When FeNiB2 in Amm2 is calculated with GGA-PBE, the volume per atom is 8 Å³ per atom.

Measurements on unstrained ZrGeTe4 (Cmc21) find a volume of 29.04 Å³/atom (150 K, diffraction). We ran r2SCAN+D3(BJ) on ZrGeTe4 in Cmc2_1 (uniaxial strain ε = -3.6% along [001]) and found that its volume per atom is 29 Å³ per atom.